DFT results

We ran DFT (r2SCAN) on Cs₂AgInCl₂F₄ in No. 139 and found that its crystallographic density D_x is 4.586 g/cc, its average nearest-neighbor distance is 2.451 Å, its lattice parameter along the a axis is 6.788 Å, its c-axis lattice parameter is 9.987 Å, its mean interatomic distance between chlorine and its 2 nearest neighbouring atoms is 2.497 Å and its mean interatomic distance between fluorine and its 2 nearest neighbouring atoms is 2.400 Å.
We ran PBE+D3(BJ) on a 2D form of WSSe in No. 164 (2-layer) and found that its cleavage energy E_cl is 0.62 J/m^2.
When TaCu in R-3m is calculated with WC, the calculated band gap is 0.00 eV.
We ran DFT-PBEsol on a (100)-oriented BiAs surface in No. 12 (d_slab = 7.2 Å) and found that its average nearest-neighbor distance is 2.701 Å, its film thickness measured between the outermost atomic centers is 5.368 Å and its closest atom–atom distance is 2.604 Å.
When a (112̄0)-oriented ScCuTe₂ surface in No. 156 (d_slab = 8.5 Å) is calculated with DFT-PBE, the electron affinity (EA) is 3.95 eV.
When a 2D form of In₂SeS in No. 12 (2-layer) is calculated with PBE+D3(BJ), the electron affinity (EA) is 3.97 eV.
We ran GFN1-xTB (tight binding) on Nb₂W₂S₃Se₄Te in No. 8 and found that its near-Fermi-level density of states (DOS, window half-width ≈ 0.4 eV) is 0.638 states/eV per atom.
When a (112̄0)-oriented InBNSb surface in No. 160 (d_slab = 3.6 Å) is calculated with DFT (r2SCAN), the surface energy γ is 0.42 J/m^2.
When a sheet of Sc2Ge2Se5 in P-3m1 (2 layers) is calculated with rVV10, the cleavage energy E_cl is 0.35 J/m^2.
When CdSiO₃ in No. 12 is calculated with PW91 (remark: doubtful: it includes the strain energy of another functional's geometry), the enthalpy of formation is -1.80 eV/atom. In the lab, CdSiO3 (phase not stated) shows a formation enthalpy of -1189 kJ/mol, or -2.465 eV/atom (298 K).
We ran SevenNet-l3i5 (machine-learned potential) on cubic SrZrO₃ and found that its volume per atom is 14.8 Å³/atom. Experimentally, SrZrO3 (Pnma) has a volume of 13.79 Å³/atom (diffraction).
When a (101̄0)-oriented wurtzite CdSe surface in No. 186 (d_slab = 3.8 Å) is calculated with DFT (r2SCAN), the electron affinity (EA) is 3.78 eV. As measured, CdSe (wurtzite, P63mc) has an electron affinity of 4.95 eV (300 K).
We ran DFT-PBE on a (0001)-oriented beta-Ge₃N₄ surface in No. 176 (d_slab = 7.8 Å) and found that its surface energy γ is 1.93 J/m^2.
When Co₄AlFe₃ in No. 229 is calculated with DFT (LDA), the largest local spin magnetic moment μ_spin is 2.518 μ_B and the alloy formation enthalpy from the Pm3̄m parent compounds CoFe and CoAl is 13.79 meV/atom.
When P substituting for O (next to 4 Mg and 2 Zn) in Mg5ZnO6 in C2/m (1 in 12) is calculated with SevenNet-l3i5 (machine-learned potential), the substitution energy E_sub is 6.11 eV.
When Mg₄Ti₂SiGeO₁₂ in No. 146 is calculated with SevenNet-l3i5+D3(BJ) (machine-learned potential) (remark: doubtful: the cell and its end members may not have kept one structure), the alloy formation enthalpy from the R3 parent compounds Mg₂TiGeO₆ and Mg₂TiSiO₆ is 3.267 meV/atom.
When ZrTi₂SnS₈ in No. 3 is calculated with hybrid DFT (HSE06) (remark: doubtful: the cell's symmetry or starting geometry may have kept it from a lower structure), the calculated band gap is 0.74 eV.
When the (100) surface of stishovite (SiO₂) in No. 136 (d_slab = 6.3 Å) is calculated with HSEsol, the electron affinity (EA) is 3.72 eV. Experimentally, SiO2 (phase not stated) has an electron affinity of 0.9 eV.
We ran DFT (LDA) on a 2D form of TiSnS₄ in No. 10 (thickness 1 layer) and found that its workfunction is 6.28 eV.
We ran DFT-PBE on a neutral vacancy on the Sc sublattice in ScAl₂N₃ in No. 156 (24-site supercell) and found that its total magnetization of the cell is 3 μ_B and its largest local spin magnetic moment μ_spin is 0.505 μ_B.
We ran LAK on NaZnP in No. 129 and found that its calculated band gap is 1.66 eV.
When AlInI6O18 in P3 is calculated with DFT-PBE, the crystallographic density D_x is 4.727 g/cc, the average nearest-neighbor distance is 1.849 Å, the lattice parameter along the a axis is 9.371 Å, the c-axis lattice parameter is 5.503 Å, the mean interatomic distance between aluminum and its 6 nearest neighbouring atoms is 1.927 Å and the mean interatomic distance between indium and its 6 nearest neighbouring atoms is 2.185 Å.
When 3C-AlN is calculated with MACE-MPA-0 (machine-learned potential), the volume per atom is 10.7 Å³/atom. Measurements on AlN (P63mc) find a volume of 10.43 Å³/atom (diffraction).
We ran DFT-PBE on a neutral Sn-on-Hf antisite (14-fold site) in Hf10CuSn7 in P-31m (36-atom cell) and found that its mean radial shift ⟨Δr⟩ of the defect's first neighbours (negative if inward) is 0.023 Å and its largest displacement of a host atom is 0.124 Å.
We ran DFT-PBEsol on a (112̄0)-oriented InAlPSb surface in No. 160 (d_slab = 8.4 Å) and found that its calculated minimum direct energy gap is 1.016 eV.
We ran DFT (LDA) on D0c Pt₃Al and found that its near-Fermi-level density of states (DOS, window half-width ≈ 0.4 eV) is 0.516 states/eV per atom.
We ran DFT-PBEsol on Sn₃PtSe₇S in No. 8 and found that its enthalpy of formation is -0.37 eV/atom.
When a (0001) film of MgTiO3 (about 9 Å thick, with Ge for the outermost Ti) is calculated with LAK, the electron affinity (EA) is 3.69 eV.
When CsCl-type FeAl is calculated with DFT-PBE, the near-Fermi-level density of states (DOS, window half-width ≈ 0.2 eV) is 1.116 states/eV per atom, the mean carrier speed at the Fermi energy is 3.041 10⁵ m/s, the spin polarisation in the vicinity of the Fermi level is -77.22 % and the largest local spin magnetic moment μ_spin is 0.748 μ_B. As measured, it has an ordered moment of 0 μB (for Fe).
When a La-for-Rb substitution in RbMo₃Te₃ in No. 176 (on 1 of 4 sublattice sites) is calculated with DFT-PBEsol, the lattice parameter along the a axis is 9.465 Å, the c-axis lattice parameter is 4.555 Å, the average distance from the impurity site to the 9 nearest atoms is 3.449 Å and the relative variation of the volume per atom is -7.504 %.
We ran MACE-MPA-0 (machine-learned potential) on a (101̄0)-oriented AlVC₂ surface in No. 186 (d_slab = 11.4 Å) and found that its surface energy γ is 1.71 J/m^2.
We ran vdW-DF-C09 on a 2D form of NbWTe₄ in No. 8 (thickness 1 layer) (remark: doubtful: it includes the strain energy of another functional's geometry) and found that its enthalpy of formation is -0.06 eV/atom.